Calculated properties

In experiments on LaB3O6 (C2/c), the density is 4.2 g/cm³ (single crystal, X-ray density, X-ray diffraction). According to HSE06, LaB3O6 (C2/c) has a theoretical least direct gap of 7.34 eV, a theoretical band gap with spin-orbit coupling of 7.34 eV, a density of 4.20 g/cm³ and an energy above competing phases of 8 meV/atom.
When HgCu2SiS4 (Pmn21) is measured, the density is 5.218 g/cm³ (wurtz-stannite, 300 K, X-ray). At the HSE06 level, wurtz-stannite HgCu2SiS4 shows a theoretical least direct gap of 1.69 eV, a theoretical band gap with spin-orbit coupling of 1.69 eV, a density of 5.14 g/cm³ and an energy above competing phases of -30 meV/atom.
At the HSE06 level, SnCdSbP (I212121) shows a theoretical least direct gap of 0.38 eV.
Measurements on GeSe2 (P21/c) find a band gap of 2.5 eV (crystalline). Measurements on GeSe2 (amorphous) find an optical gap of 2.2 eV (optical absorption). Measurements on GeSe2 (layered, α-GeS2 type, P21/c) find a density of 4.39 g/cm³. According to HSE06+D3, GeSe2 (P-3m1) has a theoretical least direct gap of 1.17 eV, a theoretical band gap with spin-orbit coupling of 0.29 eV, a density of 5.93 g/cm³ and an energy above competing phases of 106 meV/atom.
At the HSE06 level, In4Sb2S9 (P21/m) shows a theoretical least direct gap of 1.63 eV and a theoretical band gap with spin-orbit coupling of 1.50 eV.
At the r2SCAN level, MoSi2-type FeAl2 (I4/mmm) (no spin) shows a theoretical least direct gap of 0.74 eV.
According to HSE06, Bi2Si2O7 (C2/m) has a theoretical least direct gap of 3.56 eV, a density of 6.35 g/cm³ and an energy above competing phases of 60 meV/atom.
Experiment gives PbO (P4/nmm) a smallest direct gap of 2.84 eV (300 K, optical absorption). At the HSE06 level, PbO (Cmcm) shows a theoretical least direct gap of 2.32 eV.
According to HSE06, SnCdAg2Te4 (I-4) has a theoretical least direct gap of 0.75 eV.
As measured, Sb2Se3 (Pnma) has a smallest direct gap of 1.22 eV and a density of 5.8 g/cm³ (orthorhombic). According to HSE06+D3, Sb2Se3 (Pnma) has a theoretical least direct gap of 1.35 eV, a density of 6.22 g/cm³ and an energy above competing phases of -53 meV/atom.
According to HSE06, Ag3CsTe2 (C2/m) has a theoretical least direct gap of 1.08 eV.
When Ca5Al6O14 (Cmc21) is measured, the density is 3067 kg/m³, or 3.067 g/cm³ (X-ray density). At the r2SCAN0 level, Ca5Al6O14 (Cmc21) shows a theoretical least direct gap of 7.20 eV, a density of 3.10 g/cm³ and an energy above competing phases of 3 meV/atom.
At the HSE06 level, Zn2Cd2Te3S (C2) shows a theoretical least direct gap of 1.81 eV.
According to HSE06, AgZn3GaS5 (C2221) has a theoretical least direct gap of 2.66 eV, a density of 4.30 g/cm³ and an energy above competing phases of 13 meV/atom.
According to HSE06, YZr4O9 (P1) has a theoretical least direct gap of 1.07 eV and a theoretical band gap with spin-orbit coupling of 0.96 eV.
At the HSE06 level, SnGaCuS4 (I-4) shows a theoretical least direct gap of 2.12 eV.
At the HSE06 level, Cs2TeSe3 (P21/c) shows a theoretical least direct gap of 2.45 eV.
At the HSE06 level, Sn2MgNa2S6 (C2/m) shows a theoretical least direct gap of 2.92 eV, a density of 3.39 g/cm³ and an energy above competing phases of -21 meV/atom.
In experiments on ZnCu2GeS4 (I-42m), the band gap is 2.25 eV (stannite, 300 K, direct) and the density is 4.354 g/cm³ (stannite, 300 K, X-ray). According to HSE06, stannite ZnCu2GeS4 (I-42m) has a theoretical least direct gap of 1.70 eV, a density of 4.32 g/cm³ and an energy above competing phases of 6 meV/atom.
At the HSE06 level, Zn3BeSe4 (P-43m) shows a theoretical least direct gap of 2.93 eV, a density of 5.03 g/cm³ and an energy above competing phases of 21 meV/atom.
According to r2SCAN+U, TiCrSbO6 (P-421m) has a theoretical least direct gap of 1.93 eV and a theoretical band gap with spin-orbit coupling of 1.64 eV.
At the HSE06 level, LiAsO3 (C2/c) shows a theoretical least direct gap of 5.45 eV and a theoretical band gap with spin-orbit coupling of 5.31 eV.
According to HSE06, ZnMgS2 (Pmn21) has a theoretical least direct gap of 3.89 eV.
According to HSE06, LiAlTe2 (I-42d) has a theoretical least direct gap of 3.13 eV.
At the HSE06 level, ScRbF4 (Cmcm) shows a theoretical least direct gap of 8.58 eV.
At the HSE06 level, Al2Te2Se (Cc) shows a theoretical least direct gap of 2.92 eV.
When Ag2In2GeS6 (Cc) is measured, the band gap is 2.3 eV (monoclinic). At the HSE06 level, Ag2In2GeS6 (Cc) shows a theoretical least direct gap of 2.02 eV.
At the HSE06 level, AlZn2CuTe4 (I-42m) shows a theoretical least direct gap of 2.25 eV.
According to HSE06, In2Si2O7 (C2/m) has a theoretical least direct gap of 4.84 eV.
Experimentally, Ti2ThO6 (C2/m) has a density of 6.08 g/cm³ (synthetic, solid-state reaction at 1610 C, X-ray diffraction). According to HSE06, thorutite (Ti2ThO6) has a theoretical least direct gap of 4.99 eV, a theoretical band gap with spin-orbit coupling of 4.65 eV, a density of 6.11 g/cm³ and an energy above competing phases of -2 meV/atom.
According to HSE06, ScLiS2 (R-3m) has a theoretical least direct gap of 3.65 eV.
At the HSE06 level, Nb2Bi2PbO9 (Cmc21) shows a theoretical least direct gap of 4.08 eV, a density of 7.97 g/cm³ and an energy above competing phases of 5 meV/atom.